Computed values

| Formula | Space group | System | Method | Remark | Result | expt. |
|---|---|---|---|---|---|---|
| In2SnTeO8 | #65 | external pressure of 6 GPa | HSE | - | average volume per atom 11.9 Å3/atom | - |
| GeSiO4 | #9 | - | DD-r2SCANH | - | computed direct band gap 9.416 eV | - |
| Au2Sb | #225 | - | r2SCAN+D3(BJ)-ATM | - | D(E) averaged from about 0.2 eV below to about 0.2 eV above EF 0.338 states/eV per atom; average Fermi velocity 9.127 10⁵ m/s | - |
| LaAuZn2Ge | #44 | - | GGA-PBEsol | - | bulk modulus B 96 GPa | - |
| In3NAs2 | #156 | (10-10) biaxial strain, ε = +2% | MS0 | - | D(E) averaged from about 0.2 eV below to about 0.2 eV above EF 0.116 states/eV per atom; total energy per atom referenced to zero strain 5.120 meV per atom; mean in-plane stress σ∥ (positive = tensile) 2.061 GPa | - |
| TaW3 | Immm | -2% biaxial strain in the (001) plane | HSE | - | average volume per atom 15.9 Å3/atom | - |
| Mg3Cd2ZnTe6 | #115 | - | GGA-PBEsol | - | reciprocal of the direction-averaged inverse hole effective mass 0.296 m_0; VRH shear modulus G 13.68 GPa; modulus of elasticity (Hill average) 36.81 GPa; C11 62.44 GPa; C12 22.90 GPa | - |
| Nb5In | P4/mmm | +3.6% biaxial strain in the (001) plane | GGA-PBEsol | - | average volume per atom 18.8 Å3/atom | - |
| Ga4N2PAs | #121 | - | LDA | doubtful: it includes the strain energy of another functional's geometry | E_form -0.29 eV per atom | - |
| Hg2Ge2N3As | #5 | - | r²SCAN | without LO-TO splitting | ω_max(Γ) 775 cm-1 | - |
| LiVCoAl | #216 | biaxially strained by +2.4% in the (001) plane, cell otherwise fixed | vdW-DF-cx | - | lowest Γ-point phonon frequency excluding acoustic modes (imaginary reported as negative) 212.9 cm-1 | - |
| BeTe | F-43m | +2.4% biaxial strain in the (110) plane, other dimensions held | PET-OMAD-S (machine-learned potential) | - | total energy per atom referenced to zero strain 11.13 meV per atom; mean in-plane stress σ∥ (positive = tensile) 3.185 GPa | - |
| ZrPt2SSe5 | #8 | - | rVV10 | - | E_form -0.65 eV per atom | - |
| Ir4Cu | #87 | - | GGA-PBEsol | - | bulk modulus B 338 GPa | - |
| MnAl | #221 | (111) biaxial strain, ε = -1% | TPSS | - | D(E) averaged from about 0.2 eV below to about 0.2 eV above EF 0.683 states/eV per atom; average Fermi velocity 4.343 10⁵ m/s; spin polarization near the Fermi level -32.63 %; largest local magnetic moment (spin contribution) 2.952 μ_B | unstrained MnAl (τ, P4/mmm): ordered moment 1.94 μB (for Mn) |
| ScNbMoGa | P4mm | +0.5% biaxial strain in the (110) plane | optB88-vdW | - | D(E) averaged from about 0.2 eV below to about 0.2 eV above EF 0.721 states/eV per atom; average Fermi velocity 3.027 10⁵ m/s; total energy per atom referenced to zero strain 0.500 meV per atom; mean in-plane stress σ∥ (positive = tensile) 0.904 GPa | - |
| Sr6SnO8 | Fm-3m | - | mBJ | - | reciprocal of the direction-averaged inverse hole effective mass 1.462 m_0 | - |
| NbSn2PtSe8 | #10 | at the lattice parameters of NbSn2PtS8 | r2SCAN+D3(BJ) | - | average nearest-neighbor distance 2.546 angstrom; mean bond length between the Se site and its 3 nearest neighbours 2.595 angstrom | - |
| GeP | #107 | at the lattice parameters of SnP | HSE | - | D(E) averaged from about 0.2 eV below to about 0.2 eV above EF 0.244 states/eV per atom; average Fermi velocity 13.70 10⁵ m/s | - |
| Fe5Ga | Cmmm | -0.8% biaxial strain in the (001) plane | LDA | - | D(E) averaged from about 0.2 eV below to about 0.2 eV above EF 0.943 states/eV per atom; spin polarization near the Fermi level -14.59 %; largest local magnetic moment (spin contribution) 2.289 μ_B | - |
| CdCuOS | P4/nmm | +1.5% biaxial strain in the (100) plane, other dimensions held | r²SCAN | - | average nearest-neighbor distance 2.309 angstrom; minimum first-shell coordination distance d_min of Cu 1.934 angstrom; maximum first-shell bond length around copper 1.952 angstrom | - |
| BaSr2ZrAl2O9 | #164 | (0001) biaxial strain, ε = +0.5% | HSE | - | average volume per atom 12.3 Å3/atom | - |
| InGaAlAs3 | #8 | - | GGA-PBEsol | without LO-TO splitting | ω_max(Γ) 347 cm-1 | - |
| Sr5MgSeS5 | #8 | - | HISS | - | computed electronic band gap 3.83 eV | - |
| BaSe | #194 | - | r²SCAN | without LO-TO splitting | ω_max(Γ) 153 cm-1 | BaSe (Fm-3m): highest zone-centre phonon 100 cm⁻¹ (infrared reflection TO mode) |
| Cs2SrCaH6 | #225 | - | BEEF-vdW | - | electron effective mass m* 0.50 m_0 | - |
| Ca4Au2BiP | #10 | - | rVV10 | - | computed electronic band gap 0.00 eV | - |
| NaCuInGaTe4 | #82 | - | GGA-PBEsol | - | reciprocal of the direction-averaged inverse hole effective mass 0.154 m_0; VRH shear modulus G 10.54 GPa; modulus of elasticity (Hill average) 28.95 GPa; C11 50.38 GPa; C12 33.29 GPa | - |
| SbB3O6 | #5 | - | LDA | - | electron effective mass m* 0.81 m_0 | - |
| Co2PtNiAl2 | P-4m2 | - | HISS | doubtful | magnetization M 0.58 μB per atom | - |
| Pt3Ni2Au | P4/mmm | - | LDA | doubtful | average volume per atom 13.6 Å3/atom | - |
| SnSi4Ge2C | #6 | (001) biaxial strain, ε = +2% | optPBE-vdW | - | D(E) averaged from about 0.2 eV below to about 0.2 eV above EF 0.121 states/eV per atom; total energy per atom referenced to zero strain 8.166 meV per atom; mean in-plane stress σ∥ (positive = tensile) 3.167 GPa | - |